Compound; Space group; Case; Functional; Remark; Result; lab value
K5Cl3Br2; C2/m; neutral vacant Br site, 30-atom cell; PBE+D3(BJ); -; "total spin moment ms of the cell 0.986 μ_B; maximum spin magnetic moment on a single atom 0.194 μ_B"; -
TaN; P63/mmc; S substituting for N, 6.25% S; PBE; -; "unit cell dimension a 2.962 Å; c-axis length 11.84 Å; average nearest-neighbor distance at the 6-coordinate dopant site 2.377 Å; per-atom volume change ΔV/V0 2.694 %"; -
W3MoTeSe7; Pm; -; r2SCAN; doubtful: it includes the strain energy of another functional's geometry; E_form -0.49 eV/atom; -
zinc blende SiC; -; neutral Li interstitial defect, 54-atom cell; PBE+D3(BJ); -; "calculated maximum gap around the Fermi energy 1.574 eV; calculated HOMO-LUMO gap 0.000 eV"; undoped SiC (3C, F-43m): band gap 2.36 eV (300 K)
hexagonal GaP(10-10) surface; -; 10.0 Å film; PBEsol; -; calculated VBM–CBM gap 1.34 eV; GaP (wurtzite, P63mc): band gap 2.13 eV (nanostructure, 4 K)
LaYTa2O8; P2; neutral interstitial O, 24-atom cell, from the pure elements; PBE; doubtful: it includes the strain energy of another functional's geometry; ΔEf 1.60 eV; -
B2 ScRh; Pm-3m; neutral vacant Rh site, 32-atom cell; PBEsol; -; maximum spin magnetic moment on a single atom 0.029 μ_B; -
Ca3PI3; Pm-3m; -; PBE; -; "calculated maximum gap around the Fermi energy 1.358 eV; calculated HOMO-LUMO gap 1.358 eV"; -